Calculated properties

| compound | symmetry | case | measured | method | remark | result |
|---|---|---|---|---|---|---|
| orthorhombic tridymite (SiO2) | C2221 | +4.5% uniaxial strain along [010] | unstrained SiO2 (C2221): volume 15.08 Å³/atom (diffraction) | PBEsol | - | atomic volume 16 Å³/atom |
| InPN2 | P3m1 | - | - | PBE | - | atomic volume 16 Å³/atom |
| B1 gallium nitride | - | - | GaN (F-43m): highest zone-centre phonon 552 cm⁻¹ | r2SCAN | without LO-TO splitting | maximum zone-center phonon frequency (no LO-TO splitting) 264 cm^-1 |
| Fe2PtPd intermetallic | Pmm2 | - | - | PBEsol | - | N(E) within ~0.4 eV of EF 0.833 states/eV per atom; spin polarization near EF -45.61 %; maximum local spin moment 2.976 μ_B |
| magnesium cadmium sulfide (MgCdS2) | R-3m | under 4 GPa pressure | - | PBE+SOC | - | calculated band-gap energy 1.4 eV |
| cobalt nickel silicide (CoNi4Si10) | Immm | -2% isotropic strain within the (100) plane | - | PET-OMat-S (machine-learned potential) | - | strain energy 7.519 meV per atom; average of the two in-plane principal stresses (tension taken as positive) -4.749 GPa |
| lanthanum manganese aluminum carbide (La3Mn3Al2C2) | P-4m2 | - | - | r2SCAN | doubtful: it includes the strain energy of another functional's geometry | formation energy 0.1 eV per atom |
| tantalum carbide | P-6m2 | keeping the WC lattice | - | PBEsol | - | lowest q = 0 optical phonon frequency ν_opt (minus sign if imaginary) 575.4 cm^-1 |
| MgZnO2 | P-6m2 | -1% biaxial strain in the (10-10) plane | - | PBEsol | - | strain energy 1.273 meV per atom; average of the two in-plane principal stresses (tension taken as positive) -1.690 GPa |
| V3Mn3Sn2 intermetallic | Amm2 | - | - | PBEsol | - | magnetization M 0.4 μB per atom |
| stannite copper zinc germanium selenide | I-42m | - | volume 21.73 Å³/atom (diffraction) | PBEsol | - | atomic volume 21 Å³/atom |
| MoZrCaSrO6 | Pmmm | - | - | PBEsol | - | N(E) within ~0.2 eV of EF 0.318 states/eV per atom |
| Hf2N2S | P-3m1 | - | - | PBE | - | calculated minimum vertical band gap 2.008 eV |
| tin bismuth telluride (SnBi2Te4) | I-4m2 | under 1 GPa pressure | - | PET-OMAD-S (machine-learned potential) | - | atomic volume 33 Å³/atom |
| hafnium tin oxide (Hf3SnO8) | Immm | - | - | r2SCAN+D3(BJ) | - | formation energy -3.3 eV per atom |
| wurtzite GaSb | P63mc | +1.12% shear strain between [1-100] and [11-20] | - | PBEsol | - | mean distance to the closest neighbouring atom 2.639 Å; shortest center-to-vertex distance in the Sb coordination polyhedron 2.639 Å; longest Sb–X distance (X = first-shell neighbor) 2.654 Å |
| AlSbP2Br2 | P2/m | on the lattice of AlSbP2Cl2 | - | PBEsol | doubtful | N(E) within ~0.2 eV of EF 0.224 states/eV per atom |
| TaInN2O | C2/m | under 12 GPa pressure | - | PBEsol | - | longest Ta–X distance (X = first-shell neighbor) 2.061 Å; volumetric change -5.145 % |
| calcium molybdenum oxide (CaMoO3) | Cmcm | -1.5% isotropic strain within the (001) plane | - | PBE | - | N(E) within ~0.2 eV of EF 0.426 states/eV per atom |
| titanium platinum telluride (TiPtTe4) | P2/m | under 4 GPa pressure | - | PBE+D3(BJ) | - | longest Te–X distance (X = first-shell neighbor) 2.748 Å; volumetric change -6.362 % |
| Al3Ga3NP5 | Cm | uniaxial strain ε = +1% along [010] | - | GFN1-xTB (tight binding) | - | atomic volume 20 Å³/atom |
| vanadium niobium sulfide (VNbS4) | Cmmm | under 2 GPa pressure | - | LDA | - | N(E) within ~0.2 eV of EF 0.622 states/eV per atom |
| titanium tungsten oxide (TiWO5) | Pmn2_1 | - | - | PBEsol | - | atomic volume 13 Å³/atom |
| vanadium cobalt silicide (VCoSi) | F-43m | - | VCoSi (Pnma): volume 12.23 Å³/atom (293 K, diffraction) | PET-OMat-S+D3(BJ) (machine-learned potential) | - | atomic volume 13 Å³/atom |
| Sn2Ge2SeTe3 | Cm | uniaxial strain ε = -1.6% along [001] | - | PET-OMat-S (machine-learned potential) | - | strain energy 0.696 meV per atom; uniaxial tensile stress (negative in compression) -0.470 GPa |
| Mn2FeNi intermetallic | P4/mmm | - | - | PBE | - | N(E) within ~0.2 eV of EF 0.943 states/eV per atom; mean Fermi velocity ⟨vF⟩ 2.360 10⁵ m/s; spin polarization near EF 32.17 %; maximum local spin moment 2.763 μ_B |
| Sr2OCl2 | Cmmm | - | - | PBE | - | atomic volume 25 Å³/atom |
| yttrium scandium indium nitride (YScIn2N4) | Cm | [001], [010] shear strain component = +1.5% | - | r2SCAN | - | calculated band-gap energy 1.6 eV |
| alpha-MnTe | P63/mmc | -1% biaxial strain in the (0001) plane | - | PBE | doubtful | N(E) within ~0.2 eV of EF 0.172 states/eV per atom |
| Zr2CoNiIn | Cmmm | +0.75% biaxial strain in the (001) plane | - | PBEsol | - | longest Zr–X distance (X = first-shell neighbor) 2.711 Å; ε⊥ (normal to the (001) plane) -0.797 % |
| Ta2Nb2AsP3 | Pmm2 | -1.2% uniaxial strain along [100] | - | PBEsol | - | atomic volume 16 Å³/atom |
| titanium tantalum oxide (TiTaO4) | P-4m2 | - | - | PBEsol | - | length of lattice vector a 3.459 Å; c-axis length 5.047 Å; mass density 8.053 g cm⁻³; mean distance to the closest neighbouring atom 1.977 Å; shortest center-to-vertex distance in the Ti coordination polyhedron 1.987 Å; longest Ti–X distance (X = first-shell neighbor) 1.987 Å |